DFT results

With r2SCAN meta-GGA, we obtain for V6Mo5Pt [Immm] an elastic stiffness constant C11 of 369 GPa, an elastic stiffness constant C12 of 148 GPa, an elastic stiffness constant C13 of 210 GPa, an elastic stiffness constant C22 of 436 GPa, an elastic stiffness constant C23 of 145 GPa and an elastic stiffness constant C33 of 374 GPa. With r2SCAN meta-GGA, we obtain for Sr2IrPdAl4 [Amm2] a Fermi-level density of states of 0.45 per eV per atom. Calculations on AgSe [P-1] with r²SCAN shifted to the HSE06 gap yield a long-wavelength refractive index of 3.37, a high-frequency dielectric constant of 11.3, a n(589 nm) of 3.56, a Δn(λ → ∞) of 0.939, a birefringence value (Δn) at λ = 589 nm of 1.669 and an E_onset (direct absorption, α = 1/μm) of 0.86 eV. Calculations on Sc2NbNi9 [P4/mmm] with r2SCAN meta-GGA yield an imaginary dielectric function ε2 (interband only) at 0.5 eV of 6.7, an imaginary dielectric function ε2 (interband only) at 0.75 eV of 11, an imaginary dielectric function ε2 (interband only) at 1 eV of 28, an imaginary dielectric function ε2 (interband only) at 1.25 eV of 37, an imaginary dielectric function ε2 (interband only) at 1.5 eV of 46 and an imaginary dielectric function ε2 (interband only) at 2 eV of 40. With r2SCAN meta-GGA, we obtain for Ta3RuRh2 [P4/mmm] a lightness in the CIE L*a*b* color space of 79, a CIELAB a* of -1, a CIELAB b* (+ yellow, − blue) of -1 and a chroma C* of 1. With r2SCAN meta-GGA, we obtain for Ho2UO6 [Immm] (remark: 4f levels left out) a formation energy relative to the convex hull of 0.0 meV/atom and a theoretical density of 9.97 g/cc. With r2SCAN meta-GGA, we obtain for Mg4Ag2Zn2Ga [P-1] a ρ × λ (worst axis) of 22.4 ×10⁻¹⁶ Ω m². Calculations on LaIn [Cmcm] with r2SCAN meta-GGA yield an E_f of -0.64 eV per atom. Calculations on PtInGe [P4/nmm] with r2SCAN meta-GGA yield an average Bader charge of Pt of -1.17 e, an average Bader charge of In of 0.65 e and an average Bader charge of Ge of 0.52 e. Calculations on ZrSiAs [Pnma] with r2SCAN meta-GGA yield a Fermi-level density of states of 0.45 per eV per atom. Calculations on Sr3Cu4Ag2 [C2/m] with r2SCAN meta-GGA yield a Cu 3d orbital occupancy per atom of 9.9, a DOS-weighted average of E − EF over occupied Cu 3d states of -2.80 eV, an Ag 4d orbital occupancy per atom of 9.9 and a DOS-weighted average of E − EF over occupied Ag 4d states of -5.28 eV. With r2SCAN meta-GGA, we obtain for Ag7Au [Fm-3m] an elastic stiffness constant C11 of 129 GPa, an elastic stiffness constant C12 of 98.8 GPa and an elastic stiffness constant C44 of 45.0 GPa. Calculations on Sr2Mn2SnO8 [C2/m] with r²SCAN+U shifted to the HSE06 gap yield a long-wavelength refractive index of 2.06, a high-frequency dielectric constant of 4.26, a n(589 nm) of 2.14, a Δn(λ → ∞) of 0.145, a birefringence value (Δn) at λ = 589 nm of 0.177 and an Abbe number of 17. Calculations on InZrTaO6 [P-31c] with r2SCAN meta-GGA yield an elastic stiffness constant C11 of 349 GPa, an elastic stiffness constant C12 of 163 GPa, an elastic stiffness constant C13 of 113 GPa, an elastic stiffness constant C33 of 197 GPa, an elastic stiffness constant C44 of 77.2 GPa and an elastic stiffness constant C15 of -3.5 GPa. With r2SCAN meta-GGA, we obtain for Y4Au2Zn [R-3m] an atomic volume of 25.4 Å3/atom. Calculations on BaTiSeS2 [C222_1] with HSE06 hybrid DFT yield a computed energy band gap of 0.48 eV. With r2SCAN meta-GGA, we obtain for orthorhombic Fe3B a net magnetization of 1.79 μB per atom. Calculations on CaNi2GeSi [I4mm] with r2SCAN meta-GGA yield an E_f of -0.61 eV per atom. With r²SCAN shifted to the HSE06 gap, we obtain for MgAuF6 [C2/c] a n(589 nm) at 30° from the a axis of 1.79, a refractive index n along [010] at λ = 589 nm of 1.87 and a RI at 589 nm (29° from the c axis) of 1.94. With HSE06 hybrid DFT, we obtain for Cs2Ba2US6 [C2/m] a computed energy band gap of 2.43 eV. With r2SCAN meta-GGA, we obtain for Mg4Rh7P6 [Im-3m] a B0 of 167 GPa. Calculations on the 119Sn Mössbauer spectrum of Sr5Sn2Te2 [Cmce] with r²SCAN+rVV10 yield a Sn isomer shift relative to CaSnO3 or SnO2 of 1.84 mm/s, a ΔEQ(Sn) of -1.89 mm/s, an EFG Vzz (Sn) of 22.8 ×10²¹ V/m² and a (Vxx − Vyy)/Vzz at the Sn site of 0.13. Experimentally, TeO2 (P41212) has an optical gap of 3.69 eV (from a Tauc plot for an indirect gap, at room temperature, by diffuse reflectance, on a powder). Experimentally, TeO2 (alpha-TeO2 (paratellurite), P41212) has a smallest direct gap of 3.79 eV (powder, diffuse reflectance spectroscopy). With HSE06 hybrid DFT, we obtain for TeO2 [P-1] a computed smallest direct band-gap energy Eg,dir of 3.89 eV, a computed band gap with SOC of 3.71 eV and a computed min. direct gap (incl. SOC) of 3.85 eV. Calculations on Pt6InBi [P4/mmm] with r2SCAN meta-GGA yield a Bi 6s orbital occupancy per atom of 1.8, a DOS-weighted average of E − EF over occupied Bi 6s states of -11.61 eV, a Bi 6p orbital occupancy per atom of 2.8 and a DOS-weighted average of E − EF over occupied Bi 6p states of -5.70 eV. With r2SCAN meta-GGA, we obtain for LaZn [Cmcm] an imaginary dielectric function ε2 (interband only) at 0.5 eV of 64, an imaginary dielectric function ε2 (interband only) at 0.75 eV of 53, an imaginary dielectric function ε2 (interband only) at 1 eV of 41, an imaginary dielectric function ε2 (interband only) at 1.25 eV of 32, an imaginary dielectric function ε2 (interband only) at 1.5 eV of 33 and an imaginary dielectric function ε2 (interband only) at 2 eV of 19. Calculations on ScRh5In4 [P4/mmm] with r2SCAN meta-GGA (remark: elastically unstable) yield an elastic stiffness constant C11 of 170 GPa, an elastic stiffness constant C12 of 202 GPa, an elastic stiffness constant C13 of 130 GPa, an elastic stiffness constant C33 of 246 GPa, an elastic stiffness constant C44 of 82.2 GPa and an elastic stiffness constant C66 of 88.7 GPa. With r2SCAN meta-GGA, we obtain for Ca2LaSc [P4mm] a site-resolved magnetic moment (La) of 0.11 μB and a site-resolved magnetic moment (Sc) of 0.10 μB. Calculations on CsCoF6 [C2/m] with r²SCAN+U yield an EFG Vzz (Cs) of 4.44 ×10²¹ V/m², a (Vxx − Vyy)/Vzz at the Cs site of 0.39, a magnitude of the Cs quadrupole coupling constant of 0.368 MHz, a highest zero-field quadrupole resonance frequency of the Cs nuclei of 0.078 MHz, an EFG Vzz (Co) of 18.8 ×10²¹ V/m² and a (Vxx − Vyy)/Vzz at the Co site of 0.01. Calculations on ScZr3Mo8 [R3m] with r2SCAN meta-GGA yield an imaginary dielectric function ε2 (interband only) at 3 eV of 22 and an imaginary dielectric function ε2 (interband only) at 5 eV of 15. With r2SCAN meta-GGA, we obtain for BaMgAg2 [R-3m] a lightness in the CIE L*a*b* color space of 85, a CIELAB a* of -1, a CIELAB b* (+ yellow, − blue) of 12 and a chroma C* of 12. With r²SCAN+rVV10, we obtain for CsTlGeBr2Cl2 [I4mm] an average electron effective mass of 0.34 m_e. With r2SCAN meta-GGA, we obtain for La4Au5Zn3 [Pm] an atomic volume of 23.2 Å3/atom.